Calculated properties

| Formula | Symmetry | System | expt. | Method | Remark | Calculated smallest direct gap [eV] |
|---|---|---|---|---|---|---|
| SbGaN₂ | R3m | - | - | DFT-r2SCAN | doubtful: the gap is so narrow that the bands may be crossed or inverted | 0.567 |
| BiTeCl | P6₃mc | (0001) biaxial strain, ε = +4.5% | unstrained BiTeCl (polar hexagonal layered, P63mc): band gap = 0.7 eV (optical spectroscopy) | PBEsol+D3(BJ) | - | 0.931 |
| Ga₂CS | P3m1 | - | - | DFT-PBEsol | - | 0.951 |
| ordered MoS₁.₅Se₀.₅ | P3m1 | - | - | optB88-vdW | - | 1.166 |
| MoSi2-type Al₂Os | - | (001) biaxial strain, ε = -0.8% | - | GW (G₀W₀@PBE) | - | 1.822 |
| rutile-type SiO₂ | - | - | optical gap = 8.75 eV (single crystal, 290 K, optical absorption threshold) | DFT-PBE | - | 5.075 |
| ordered Al₀.₅Ga₀.₅BN₂ | P-42m | - | - | SCAN | - | 3.887 |
| SnGeSi₁₀ | Cm | (100) biaxial strain, ε = -2% | - | HSE06@PBE | - | 1.347 |
| SrGaSnH | P3m1 | - | - | HSE06@PBE | - | 0.945 |
| ordered ZnS₀.₇₅Se₀.₂₅ | P3m1 | (11-20) biaxial strain, ε = +1.5% | - | GW (G₀W₀@PBEsol) | - | 2.427 |
| baddeleyite-type NbNO | P2₁/c | (001) biaxial strain, ε = +1.5% | NbNO (P21/c): band gap = 2.1 eV (film) | HSE06@PBE | - | 3.101 |
| In3GaP2As2 | Cm | +3% biaxial strain in the (001) plane | - | HSE06@PBE | doubtful: the gap is so narrow that the bands may be crossed or inverted | 0.089 |
| SnTi3O8 | P-4 | - | - | r²SCANh | - | 5.053 |
| TiAl₂O₅ | Cmc2₁ | +2% strain applied along the [010] axis | - | optB88-vdW | - | 3.318 |
| alpha-Ga₂O₃ | - | pressure: 1.5 GPa | Ga2O3 (α (corundum), R-3c) at ambient pressure: smallest direct gap = 5.3 eV | HSE06@PBE | - | 4.747 |
| ordered HfSn₀.₅Si₀.₂₅Ge₀.₂₅O₄ | P-4m2 | - | - | HSE06@PBE | - | 5.171 |
| ordered MoSe₀.₅Te₁.₅ | P3m1 | +1.5% (0001) biaxial strain, out-of-plane dimension fixed | - | DFT-HSE06 | - | 1.071 |
| InGaAl2N4 | P-42m | - | - | PBE0@PBE | - | 3.719 |
| Ti₃SnN₄Cl₄ | Cmm2 | - | - | PBE+D3(BJ) | - | 1.253 |
| MgInAlO4 | R3m | - | - | PBE0 | - | 4.970 |
| Ti₂PbSrO₆ | P4/mmm | - | - | DFT-HSE06 | - | 3.398 |
| AlB₂N₃ | C2/m | pressure: 1.5 GPa | - | HSE06@PBE | - | 4.570 |
| MgGeN2 | P3m1 | - | MgGeN2 (Pna21): band gap = 4.28 eV (film, optical transmittance) | GW (G₀W₀@PBE) | - | 1.257 |
| GeC3 | P-4m2 | - | - | rev-vdW-DF2 | - | 1.485 |
| Sr₃As₄ | Fdd2 | constrained to the Sr₃P₄ lattice | - | HSE06@PBE | - | 1.297 |
| GeHfO₃ | Pm-3m | pressure: 3 GPa | - | PBE0@PBE | - | 3.714 |
| ScBN₂ | P3m1 | pressure: 4 GPa | - | GW (G₀W₀@PBE) | - | 2.821 |
| MoHfO₅ | Pm | - | - | HSE06@PBE | - | 2.600 |
| SnTi₂O₆ | C222 | - | - | GW (G₀W₀@PBE) | - | 5.546 |
| CdI2-type HfSe₂ | - | (0001) biaxial strain, ε = -1.5% | unstrained HfSe2 (1T, P-3m1): smallest direct gap = 2.02 eV (reflectivity) | r²SCAN+rVV10 | - | 1.725 |
| NbScCa₂O₆ | P4/mmm | - | - | PBE0 | - | 3.404 |
| Ti₂HfO₆ | P-3m1 | - | - | DFT-PBE | - | 1.702 |